Simulation summary

crystal & symmetry & system & method & result & observed \\
\hline
rhombohedral Al$_2$NiCu$_3$Ag$_2$ & R3m, rhombohedral & at 3 GPa & DFT-PBE & D(E) averaged from about 0.2 eV below to about 0.2 eV above E$_F$ 0.326 states/eV per atom & - \\
orthorhombic ordered ZnSe$_{0.6}$Te$_{0.4}$ & Imm2, orthorhombic & - & DFT-PBEsol & hole effective mass (harmonic mean over directions) 0.375 mₑ & - \\
tetragonal B$_{12}$PbSn & P4/mmm, tetragonal & at 3 GPa & MACE-MPA-0 (machine-learned potential) & volume per atom 10.2 Å3/atom & - \\
2H-SnS$_2$ & - & -2.4% biaxial strain in the (0001) plane & HSE06@PBE & computed smallest direct gap 2.704 eV & unstrained SnS2 (P-3m1): smallest direct gap = 2.88 eV (optical measurement) \\